DFT results

Crystal  Symmetry  Functional  Mean atomic volume [Å³/atom]  observed
NbHf2Sb2  No. 139  r²SCAN  21.9  -
Mg2RhSb3O12H2  No. 2  GGA-PBEsol  11.9  -
VCoGe  F-43m  r²SCAN  13.6  -
YCa4O4N  No. 87  r²SCAN  14.1  -
InNaK2Sb2  No. 72  r2SCAN+rVV10  33.7  -
TiHfC  No. 216  r²SCAN  15.0  -
Na2NbAsO6  Ima2  r²SCAN  12.6  -
Ni2K3IO9  No. 194  r2SCAN+U  14.5  -
GaKO2  No. 61  r²SCAN  15.0  volume 15.07 Å³/atom (diffraction)
Ta6Co16Si7  Fm-3m  r²SCAN  11.9  -
orthorhombic Sn2Ni3  -  HSE  14.9  -
La2OTe2  No. 62  r²SCAN  30.1  -
Ga4In3TlN8  No. 81  r²SCAN  13.5  -
Ag7Se4O16  No. 5  r²SCAN  14.9  -
Ac2LaBa2AsS4  No. 139  r²SCAN  30.3  -
ScZnTlSe3  No. 160  r²SCAN  25.2  -
BeCd2Te3  No. 36  r2SCAN+rVV10  29.9  -
Hf2Cs2O5  No. 12  r²SCAN  20.3  -
SnMgPb2Ca2Te6  No. 12  r2SCAN+rVV10  32.1  -
Au4Ag  No. 87  r²SCAN  17.5  -
WS  P63/m  r2SCAN+D4  20.9  -
α-Ti3O5  -  r²SCAN  11.5  volume 10.77 Å³/atom (diffraction)
InZn2LiSeS3  No. 10  r2SCAN+rVV10  21.8  -
TaTi2Zr2AlN6  No. 12  r²SCAN  10.3  -